First-principles data

At the HSE06@PBE level, Ga5AlP6 (space group P3m1) shows a computed band gap of 2.29 eV.
At the PBE+D3(BJ) level, AuSbO2 (space group R-3m) (at 10 GPa) shows a computed band gap of 0.00 eV.
At the PBE0@PBE level, ordered Ga0.5Al0.5N (space group P3m1) (P3m1 ordered phase, 17% dissimilar pairs) shows a computed band gap of 4.38 eV.
At the HSE06@PBE level, ordered PbTe0.5Se2.5 (space group C2/c) shows a computed band gap of 0.55 eV.
At the PBE+D3(BJ) level, ordered Mg0.25Zn0.75O (space group Pm) (Pm ordered phase, 42% dissimilar pairs) shows a computed band gap of 1.36 eV. As measured, Mg0.25Zn0.75O (alloy, wurtzite, P63mc) has a band gap of 3.8 eV (film, 300 K, optical absorption).
According to GW (G0W0 from PBE), KSr2AsI2 (space group P-6m2) (constrained to the RbSr2AsI2 lattice) has a computed band gap of 1.67 eV.
According to GW (G0W0 from PBE), hexagonal boron nitride (+1.5% biaxial (0001) strain at constant perpendicular cell length) has a computed band gap of 4.69 eV. In the lab, unstrained BN (hexagonal, P63/mmc) shows a band gap of 6.4 eV (approximate).
At the optB86b-vdW level, hexagonal close-packed palladium shows a computed band gap of 0.00 eV. In the lab, Pd (phase not stated) shows a band gap of 0 eV (a metal, no gap).
According to DFT-LDA, lithium oxide (space group Pn-3m) has a computed band gap of 2.84 eV. In experiments on Li2O (Fm-3m), the band gap is 8.0 eV (single crystal).
At the r2SCANh level, InSc2BN4 (space group Cm) (+1.5% biaxial (010) strain at constant perpendicular cell length) shows a computed band gap of 1.68 eV.
According to TPSS, silver selenide (space group Cmce) has a computed band gap of 0.00 eV. As measured, Ag2Se (P212121) has a band gap of 0.15 eV.
At the r2SCAN0 level, Hf3TiS4Se4 (space group P3m1) shows a computed band gap of 1.69 eV.
According to DFT (PBEsol), InGaO3 (space group R32) (biaxially strained by -1% in the (0001) plane) has a computed band gap of 1.69 eV. In experiments on unstrained InGaO3 (β-Ga2O3 type, C2/m), the band gap is 3.3 eV (approximate).
According to PBE+D3(BJ), TiSn2S3Se3 (space group P3m1) (biaxially strained by +0.8% in the (0001) plane) has a computed band gap of 0.25 eV.
According to hybrid DFT (HSE06), TiSnS4 (space group P-3m1) (biaxially strained by -0.8% in the (0001) plane) has a computed band gap of 1.04 eV.
At the GW (G0W0 from PBEsol) level, ordered Si0.5Ge0.5 (space group P3m1) shows a computed band gap of 0.97 eV. Measurements on Si0.5Ge0.5 (alloy, amorphous) find an optical gap of 1.45 eV (film, hydrogenated a-Si,Ge:H, about 50 at.% Ge, glow discharge, Tauc plot).
At the HSE06@PBE level, rubidium aluminate (space group Fd-3m) shows a computed band gap of 5.05 eV.
At the TASK level, NaMnAs (space group P4/nmm) (-1.2% biaxial strain in the (110) plane) shows a computed band gap of 1.34 eV.
At the HSE06@PBE level, GePSe3 (space group P2_1/c) shows a computed band gap of 2.19 eV.
At the HSEsol level, ScYO3 (space group R3c) (constrained to the ScBiO3 lattice) shows a computed band gap of 5.66 eV. As measured, ScYO3 (amorphous) has a band gap of 6.0 eV (film).
At the DFT (PBE) level, a two-dimensional crystal of BiSb3S3Te3 (+1.5% equibiaxial in-plane strain) shows a computed band gap of 0.67 eV.
According to HSE06@PBE, low-temperature lithium arsenate (+1.5% biaxial (001) strain at constant perpendicular cell length) has a computed band gap of 5.94 eV.
At the WC level, FeCo2S4 (space group Fd-3m) shows a computed band gap of 0.00 eV.
According to HSE06@PBE, AgTlI2 (space group I4/mcm) (biaxially strained by -1% in the (001) plane) has a computed band gap of 1.87 eV.